Computed values

formula; symmetry; theory; remark; ω_max(Γ) [cm^-1]; experiment
TiReO5(CN); Cm; r2SCAN+rVV10; without LO-TO splitting; 2287; -
NaTiF5; Immm, #71; PBEsol; without LO-TO splitting; 634; -
NaLi5Sb2; P4/mmm, #123; r2SCAN; without LO-TO splitting; 379; -
CaCN2; R-3m, #166; HSE06; without LO-TO splitting; 2089; highest zone-centre phonon 2031 cm⁻¹ (powder, IR absorption)
KBaP; Pnma, #62; r2SCAN+rVV10; without LO-TO splitting; 234; -
ZnBe(SeCN)4; P-4; r2SCAN; without LO-TO splitting; 2219; -
K2(ClF4)(HF2); C2/m, #12; HSE06; without LO-TO splitting; 1397; -
NaTbSi2O6; P-1; r2SCAN; without LO-TO splitting; 1109; -